First-principles data

TiVInC (P63mc) by OFR2 => calculated band gap 0.00 eV
ordered SrS0.2Se0.8 (I4/mmm) by hybrid DFT (HSE06) => calculated maximum gap around the Fermi energy 3.121 eV, calculated HOMO-LUMO gap 3.121 eV
InSb (indium antimonide) (P3m1), substitutional Si on the Sb site, 1-in-18 replacement by DFT (LDA) (remark: doubtful: it includes the strain energy of another functional's geometry) => substitution energy E_sub 0.95 eV
HfNbO4 (P-421m) by hybrid DFT (HSE06) (remark: doubtful: the run may have ended in a false, metastable or unconverged electronic or spin state) => density of states within about 0.4 eV of the Fermi energy 0.301 states/eV per atom
TlCdF2Cl (P4mm) by B3PW91 => calculated maximum gap around the Fermi energy 3.975 eV, calculated HOMO-LUMO gap 3.975 eV
Sr2InTaO6 (C2/m) by DFT (r2SCAN) => calculated maximum gap around the Fermi energy 4.623 eV, calculated HOMO-LUMO gap 4.623 eV [measured: Sr2InTaO6 (P21/c): band gap = 3.84 eV (powder, diffuse reflectance)]
Mg2LaAu4Zn (R-3m), (11-20)-oriented surface, film 6.8 angstroms in thickness by PET-OMAD-S (machine-learned potential) => γ_surf 0.88 J m-2
V4O3F5 (Imm2), substitutional Zr on the vanadium site (next to 3 F and 3 O), 1-in-12 replacement by r2SCAN+D3(BJ) => total magnetic moment per cell 26 μ_B, maximum local spin moment 2.165 μ_B
CoI2O6 (P21) by r2SCAN+rVV10 => magnetic moment 0.33 μB per atom
PtS2Cl2 (C2/m), sheet, 2 layers by HISS => electron affinity χ 6.05 eV
Zr2PtNi (Pmn21) by DFT-PBEsol => average volume per atom 17.5 Å³ per atom
CuZn2P2O8 (P-1) by DFT-PBEsol => calculated maximum gap around the Fermi energy 2.184 eV, calculated HOMO-LUMO gap 0.790 eV
CrIrAl2 (Fm-3m), (110) surface, 4.2 Å film by PBEsol+DMFT => long-time d-shell moment in the paramagnet (maximum over sites) 4.109 μ_B, largest instantaneous d-shell magnetic moment 4.227 μ_B
K2TiSnO6 (P4mm), substitutional As on the Sn site, 1-in-4 replacement by DFT (r2SCAN) => lattice parameter a 3.693 Å, unit cell dimension c 11.28 Å, avg. dopant–NN distance (5 neighbors) 1.770 Å, relative change in volume per atom -2.520 %
Ga2AlAsS3 (Cm) by DFT (r2SCAN) => GH 28.28 GPa, Young's modulus E in the Hill approximation 70.20 GPa, Poisson's ratio (Voigt–Reuss–Hill average) 0.241, longitudinal sound speed in the polycrystalline material 4.823 km/s, transverse sound velocity vt of the polycrystalline aggregate 2.817 km/s, Debye characteristic temperature from elastic data 329.7 K
ZrVS4 (Pc), (010)-oriented surface, film 12.0 angstroms in thickness by DFT (r2SCAN) => γ_surf 0.81 J m-2
ordered PtSe1.5Te0.5, 2D form by HSE06+D3(BJ) => IP 5.56 eV
RhPt2Al3 (P4/mmm) by DFT-PBEsol (remark: without LO-TO splitting) => maximum zone-center phonon frequency (no LO-TO splitting) 356 1/cm
SnPtTa4S12 (P-1) by SOGGA (remark: doubtful: it includes the strain energy of another functional's geometry) => formation energy -0.85 eV/atom
Sr3Al2Ge2 (Immm), (010)-oriented surface, film 12.0 angstroms in thickness by HISS => density of states within about 0.2 eV of the Fermi energy 0.319 states/eV per atom
Tl2CdGeSe4 (I-42m), (001)-oriented surface, film 13.4 angstroms in thickness by DFT (r2SCAN) => avg. NN distance rNN 2.632 Å, slab thickness between the outermost nuclei 13.07 Å, separation of the closest pair of atoms 2.330 Å
Sc3Cu (Immm), neutral Cu self-interstitial, 36-atom simulation cell by hybrid DFT (HSE06) => density of states within about 0.4 eV of the Fermi energy 0.766 states/eV per atom
ordered Hf0.75Zr0.25TiPd (I4mm) by DFT-PBEsol => density of states within about 0.4 eV of the Fermi energy 0.744 states/eV per atom, mixing energy relative to ZrTiPd and HfTiPd in the P4/mmm structure -0.142 meV/atom
InGaS3 (P61), substitutional Hf on the In site, 1-in-6 replacement by DD-RSH-CAM => calculated maximum gap around the Fermi energy 2.506 eV, calculated HOMO-LUMO gap 0.843 eV, total magnetic moment per cell 1 μ_B, maximum local spin moment 0.277 μ_B [measured: undoped InGaS3 (P61): band gap = 2.73 eV (imaging spectroscopic ellipsometry)]
Si (silicon) (P2221), substitutional As (site 7 of 7), 1-in-36 replacement by hybrid DFT (HSE06) (remark: doubtful: it includes the strain energy of another functional's geometry) => substitution energy E_sub 0.70 eV
ZrNiGe2 (P4/nmm) by r2SCAN+SOC => density of states within about 0.4 eV of the Fermi energy 0.622 states/eV per atom
Cu2CdGeTe4 (I-42m), Y substituting for Cd, 1 in 4 by TASK (remark: doubtful: the moment doesn't fit the electron count, so bands are partly filled on this k-mesh) => total magnetic moment per cell 0.588 μ_B, maximum local spin moment 0.080 μ_B
SrPtAl6 (P4/mmm), neutral Pt vacancy, pure-element reservoirs, 32-atom supercell by hybrid DFT (HSE06) (remark: doubtful: it includes the strain energy of another functional's geometry) => ΔEf 4.49 eV
La2VIr4Si3 (P-4m2), substitutional Ga on the Si site (5-fold site), 1-in-9 replacement by DFT (r2SCAN) => substitution energy E_sub 0.87 eV
Zr3FeCu (C2/m), (100) surface, 7.8 Å film by DFT (r2SCAN) => work function φ 2.82 eV
Y3Pd12Bi (P4/mmm) by AM05 => density of states within about 0.4 eV of the Fermi energy 0.435 states/eV per atom
Ta3GaN (Cmcm) by r2SCAN-L => average volume per atom 14.4 Å³ per atom